Computed values

When magnesium telluride (space group R-3m) is calculated with r2SCAN+D4, the calculated lowest direct bandgap is 2.838 eV. In the lab, MgTe (F-43m) shows a band gap of 3.67 eV (2 K).

We ran HSE06 on ordered Mg0.4Cd0.6S (space group R3m) (ε_biax = -0.75% in the (0001) plane) and found that its calculated lowest direct bandgap is 2.694 eV.

We ran LDA on Mg4Zn4S7Se (space group P3m1) and found that its calculated lowest direct bandgap is 1.932 eV.

When Br5CsMgRb2 (space group Immm) (ε_biax = +1.5% in the (100) plane) is calculated with PBEsol, the calculated lowest direct bandgap is 3.785 eV.